{"formula": "(1 1 0)-oriented zinc blende GeSi surface", "case": "H-terminated 9.8 Å slab", "xc": "HSE06@PBE", "computed direct band gap [eV]": 1.745}
{"formula": "hexagonal LaCl3", "sg": "P63/m", "xc": "HSE06@PBE", "computed direct band gap [eV]": 6.617, "measured": "band gap 7.0 eV"}
{"formula": "chalcopyrite CuAlS2", "sg": "I-42d", "case": "(110) surface, 3.8 Å film", "xc": "PBE+D3", "computed direct band gap [eV]": 2.762, "measured": "bulk CuAlS2 (I-42d): band gap 3.6 eV (direct)"}
{"formula": "orthorhombic sodium sulphide (Na2S)", "sg": "Pnma, no. 62", "case": "(0 0 1)-oriented surface, d_slab = 4.2 Å", "xc": "HSE06@PBE", "computed direct band gap [eV]": 2.471}
{"formula": "(0 1 0)-oriented orthorhombic Al3As2Sb surface", "sg": "Imm2, no. 44", "case": "d_slab = 18.8 Å", "xc": "HSE06@PBE", "computed direct band gap [eV]": 1.774}
{"formula": "galena (PbS)", "sg": "Fm-3m", "case": "(001) surface, 8.9 Å film", "xc": "TPSS", "computed direct band gap [eV]": 0.993, "measured": "bulk PbS (rocksalt, Fm-3m): smallest direct gap 0.41 eV (300 K, direct)"}
{"formula": "SiO2", "sg": "I41/amd", "xc": "LDA", "computed direct band gap [eV]": 6.988, "measured": "SiO2 (P42/mnm): optical gap 8.75 eV (single crystal, 290 K, optical absorption threshold)"}
{"formula": "NaNO2", "sg": "Imm2", "xc": "HSE06@PBE", "computed direct band gap [eV]": 4.605, "measured": "optical gap 3.14 eV (single crystal, 298 K, approximate, optical absorption edge)"}
{"formula": "aluminum nitride (AlN)", "case": "film with its surfaces parallel to the (110) planes, thickness of about 11 Å, with substitution of the outermost Al by Ga", "xc": "rSCAN", "computed direct band gap [eV]": 3.015}
{"formula": "monoclinic tungsten sulfoselenide (WSeS)", "sg": "C2/m, no. 12", "case": "isolated sheet, layer count 3", "xc": "PBE0@PBE", "computed direct band gap [eV]": 2.560, "measured": "WSeS (alloy, P63/mmc): optical gap 1.77 eV (1 layer, micro-photoluminescence peak)"}
{"formula": "(1 0 0)-oriented orthorhombic Pb2SSe surface", "sg": "Pmn21, no. 31", "case": "d_slab = 4.3 Å", "xc": "HSEsol", "computed direct band gap [eV]": 2.372, "measured": "bulk PbS0.5Se0.5 (alloy, Fm-3m): band gap 0.33 eV (300 K)"}
{"formula": "monoclinic BiSbTe3", "sg": "P21/m, no. 11", "case": "isolated sheet, layer count 2", "xc": "HSE06@PBE", "computed direct band gap [eV]": 0.744}